DFT (PBE) gives tetragonal Ga4Al6Sn (I4/mmm) a heat of formation of 0.0 eV per atom.
a learned potential, harmonic, on a structure that the potential relaxed and DFT didn't predicts that cubic ZrV2H4 (Fd-3m) (element: H) has a frequency of the softest zone-centre optic mode with a machine-learning interatomic potential (negative when imaginary) of 154 1/cm, a MLIP highest zone-center phonon frequency without the non-analytical correction of 1630 1/cm, a minimum phonon frequency over cell-doubling q-points with a machine-learned interatomic potential (negative values denote imaginary frequencies) of 99 1/cm, a MLIP minimum phonon frequency ω_min (negative if imaginary, otherwise 0) of 0 1/cm, a highest phonon frequency from a machine-learned interatomic potential of 1630 1/cm and an average phonon frequency from a machine-learning interatomic potential of 844 1/cm.
DFT (PBEsol) predicts that MgTlIn2 (P4/mmm) has a heat of formation of 0.0 eV per atom.
r²SCAN+rVV10, from the optical spectrum gives hexagonal BiNbSe2 (P-6m2) a plasma frequency of the Drude term of 4.66 eV.
DFT (PBEsol) gives tetragonal Ta4RuP (P4/mcc) a heat of formation of -0.4 eV per atom.
DFT (r2SCAN) predicts that scheelite-type sodium technetate(VII) has a D_calc of 3.74 g cm⁻³, an energy above the convex hull of competing phases of -143 meV atom⁻¹ and an atomization energy per atom of 4.89 eV per atom.
DFT (r2SCAN) predicts that VNiB2 (Pnma) has a heat of formation of -0.6 eV per atom.
r²SCAN+rVV10 gives Pb2SnCl6 (P21/c) a total magnetic moment per atom of 0.0 μ_B/atom.
hybrid DFT (HSE06) predicts that monoclinic sodium orthotantalate (C2/m) has a cell volume per atom of 15 Å³/atom.
a relaxation time of 10 fs in r²SCAN with spin-orbit coupling gives Na3As-type trilithium phosphide (temperature: 600, doping: 20) a maximum n-type power factor at 600 K (τ = 10 fs) of 13.1 μW/(cm K²) and a p-type PF_max (600 K, τ = 10 fs) of 29.3 μW/(cm K²).
hybrid DFT (HSE06) gives tetragonal LiMgSiPN4 (I-4) a calculated direct band gap of 5.50 eV.
DFT (r2SCAN) gives hexagonal NbRh6Si4 (P-6m2) a total magnetic moment per atom of 0.0 μ_B/atom.
r²SCAN+rVV10 gives monoclinic CaY2Se4 (P2/m) a Fröhlich α_e of 1.43, an electron Fröhlich polaron binding energy E_pol of 44.1 meV, a hole Fröhlich coupling constant α of 1.86, a large hole polaron binding energy of 57.5 meV, a ⟨ħω_LO⟩ of 30 meV and a static dielectric constant ε_0 in the Fröhlich polaron model of 13.4.
DFT (r2SCAN) gives rhombohedral Rh2Ge3Te3 (R-3) a total magnetic moment per atom of 0.0 μ_B/atom.
an independent-particle absorption spectrum (r²SCAN, shifted to HSE06's gap) predicts that hexagonal lithium zinc arsenide (P63mc) (gap: HSE06, wavelength: 1550, thickness: 500) has a calculated absorption onset relative to the band gap of 0.07 eV, an optical constant n at 1550 nm of 3.38 and a birefringence value (Δn) at λ = 1550 nm of 0.145.
r²SCAN+rVV10 predicts that orthorhombic CuScS2 (Pnma) has a frequency of the lowest Γ-point optical mode of 54 1/cm and a highest zone-centre phonon wavenumber with the longitudinal-optical (LO) correction of 404 1/cm.
hybrid DFT (HSE06) predicts that rhombohedral BaPb2(AsO4)2 (R-3m) has a calculated bandgap energy of 4.7 eV.
linear response in PBEsol, with spin-orbit coupling gives tetragonal Th2PdC2 (I4/mmm) an electron-phonon coupling strength (SOC included) of 0.30.
Experiment gives Zr3Fe (Cmcm) a volume of 20.09 Å³/atom (diffraction). DFT (r2SCAN) gives monoclinic Zr3Fe (C2/m) a cell volume per atom of 20 Å³/atom.
r²SCAN+rVV10 with independent particles and HSE06's gap gives orthorhombic BaCuScTe3 (Cmcm) an electronic contribution to the relative permittivity at the independent-particle level of 9.03, a spread in the absorption edge across light polarizations of 0.60 eV, a photovoltaic efficiency limit for an absorber thickness of 500 nm of 16.6 % and an absorption coefficient at 589 nm of 7.24 per μm.
Experiment gives As2Te3 (C2/m) a volume of 28.45 Å³/atom (diffraction). DFT (r2SCAN) predicts that rhombohedral arsenic(III) telluride has a cell volume per atom of 29 Å³/atom.
PBEsol, Reuss's bound at 300 K gives cubic ErMg3 (Pm-3m) a bulk modulus in the Reuss approximation at 300 K calculated with the PBEsol functional of 40.2 GPa.
DFT (r2SCAN) gives hexagonal RbLiWO4 (P63) a static relative permittivity of 6.
In experiments on ZnTe (F-43m), the band gap is 2.26 eV. DFT (r2SCAN) gives zinc-blende ZnTe a calculated bandgap energy of 1.8 eV.